Simulation summary

| Formula | Symmetry | Case | measured | Theory | Remark | Result |
|---|---|---|---|---|---|---|
| IrRu<sub>2</sub> | I4/mmm | - | - | HSE06 | - | density of electronic states g(E) within roughly 0.2 eV on either side of the Fermi level 0.726 states/eV per atom; average Fermi velocity 7.167 10⁵ m/s |
| TiNbC | R3m | - | - | r²SCAN | - | density of electronic states g(E) within roughly 0.2 eV on either side of the Fermi level 0.700 states/eV per atom; average Fermi velocity 3.483 10⁵ m/s; direction-averaged ω<sub>p</sub> 4.456 eV; ω<sub>p</sub> (basal plane) 4.229 eV; free-carrier plasma energy in the c direction 4.880 eV; ρ × λ (directional average) 10.28 10⁻¹⁶ Ω m² |
| BaPd<sub>2</sub>Sn<sub>2</sub> | C2/m | - | - | HSEsol | - | density of electronic states g(E) within roughly 0.2 eV on either side of the Fermi level 0.444 states/eV per atom |
| TiCd2 | P6/mmm | - | - | r²SCAN | - | density of electronic states g(E) within roughly 0.2 eV on either side of the Fermi level 0.968 states/eV per atom; average Fermi velocity 2.647 10⁵ m/s; spin polarisation of the electronic states near the Fermi level 54.43 %; max. atomic spin moment m<sub>s</sub> 1.311 Bohr magnetons |
| delta-Sb<sub>2</sub>Te | - | +3% biaxial (0001) strain at constant perpendicular cell length | - | BEEF-vdW | - | density of electronic states g(E) within roughly 0.2 eV on either side of the Fermi level 0.054 states/eV per atom; strain energy E<sub>s</sub> 15.54 meV atom⁻¹; average in-plane normal stress (+ tensile, − compressive) 2.304 GPa |
| HfSi2 | P6422 | on the lattice of TaSi2 | - | PBEsol | - | density of electronic states g(E) within roughly 0.2 eV on either side of the Fermi level 0.339 states/eV per atom |
| ZnSc<sub>2</sub>Zr | P4/mmm | - | - | SOGGA | - | density of electronic states g(E) within roughly 0.2 eV on either side of the Fermi level 1.048 states/eV per atom; average Fermi velocity 2.256 10⁵ m/s |
| ZrTiSb | P4/nmm | - | - | HSE12s | - | density of electronic states g(E) within roughly 0.2 eV on either side of the Fermi level 0.510 states/eV per atom |
| V2Rh | Fd-3m | - | - | rSCAN | - | density of electronic states g(E) within roughly 0.2 eV on either side of the Fermi level 0.521 states/eV per atom |
| LiBaTlSb<sub>2</sub> | I-4m2 | - | - | MS2 | - | density of electronic states g(E) within roughly 0.2 eV on either side of the Fermi level 0.196 states/eV per atom |
| rock-salt zirconium mononitride | Fm-3m | - | ZrN (Fm-3m): plasma energy 8.07 eV (at room temperature, by spectroscopic ellipsometry, on an epitaxial film) | PBEsol | - | density of electronic states g(E) within roughly 0.2 eV on either side of the Fermi level 0.325 states/eV per atom; average Fermi velocity 10.39 10⁵ m/s; direction-averaged ω<sub>p</sub> 8.882 eV; ρ × λ (directional average) 6.644 10⁻¹⁶ Ω m² |
| BaYAu<sub>2</sub> | P4/mmm | in the unit cell of BaCaAu<sub>2</sub> | - | LDA+SOC | doubtful | density of electronic states g(E) within roughly 0.2 eV on either side of the Fermi level 0.748 states/eV per atom; average Fermi velocity 4.587 10⁵ m/s |